Calculated properties

Crystal, Symmetry, Theory, Result, lab value
RbAg2TiCl8, P-1, r2SCAN+rVV10, E_f -1.4 eV atom⁻¹, -
C5H7NO, "P2_1/c, No. 14", r2SCAN+rVV10, mean C Bader volume 8.8 Å³; mean H Bader volume 5.6 Å³; mean O Bader volume 18.1 Å³; mean N Bader volume 16.3 Å³, -
ScInTe3, "Cmc2_1, No. 36", r2SCAN+SOC, SOC-induced valence-band spin splitting 0.00 meV; valence-band spin-splitting constant 0.14 eV Å; SOC-induced conduction-band spin splitting 6 meV; spin-splitting coefficient αCB 0.35 eV Å, -
Ba2CrTaSe6, "C2/m, No. 12", r2SCAN+rVV10, electron effective mass 1.40 m0, -
RbICl2, R-3m, r2SCAN+rVV10, in-plane (ab) hole effective mass 2.0 m0; hole mass parallel to the c-axis 0.82 m0, -
Ca3Pt3Al8, "C2/m, No. 12", r2SCAN meta-GGA, "abs. cross section per particle volume (small sphere in water, 400–700 nm) 17 μm²/μm³; abs. cross section per particle volume (small sphere in water, 700–1350 nm) 4.5 μm²/μm³", -
Ca2NiPd3Ge4, "P-4m2, No. 115", r2SCAN meta-GGA, average volume per atom 18 Å³ per atom, -
NH4FeMo2O8, Pnma, r2SCAN+U, average spin moment ms per Fe site including the moments it induces 5 μ_B, -
YZrFe8B2, "P6/mmm, No. 191", r2SCAN meta-GGA, per-atom electron population of the occupied B(2p) states 2.8; mean energy of the filled boron 2p states measured from the Fermi level -4.14 eV, -
Hf3Fe2In3, "P-62m, No. 189", r2SCAN meta-GGA, ε′(633 nm) 0.65; ε2 at 633 nm 22, -
LaFeO2(O2), "P-1, No. 2", r2SCAN+U, stiffness coefficient c45 -15.4 GPa; stiffness coefficient c46 8.5 GPa; stiffness coefficient c56 -6.8 GPa, -
K2PuW3O12, "R-3m, No. 166", r2SCAN+U, hull distance 80 meV atom⁻¹; theoretical density 6.05 g/cm³, -
Zr3Ir2Si3, Cmcm, r2SCAN meta-GGA, ε′(633 nm) 8.0; ε2 at 633 nm 18, -
KNi(SO4)F, "Pna2_1, No. 33", r2SCAN+U, average volume per atom 14 Å³ per atom, "volume 13.74 Å³/atom (295 K, diffraction)"
La2Zn2Ga, "C2/m, No. 12", r2SCAN meta-GGA, per-atom electron population of the occupied Ga(4s) states 1.3; mean energy of the filled gallium 4s states measured from the Fermi level -6.21 eV; per-atom electron population of the occupied Ga(4p) states 2.7; mean energy of the filled gallium 4p states measured from the Fermi level -1.88 eV, -
CaAgAs, P-62m, r2SCAN meta-GGA, ε2^inter(3 eV) 19; ε2^inter(5 eV) 6.7, -